Calculated properties

ordered In₀.₅Ga₀.₅N (space group P3m1, no. 156), -1% [0001] uniaxial strain; r²SCAN; calculated energy gap: 0.72 eV [measured: In0.5Ga0.5N (alloy, wurtzite, P63mc): band gap 1.75 eV (film, 295 K, optical absorption)]
Hf₄C₃O (space group Cmmm, no. 65); vdW-DF; calculated energy gap: 0.00 eV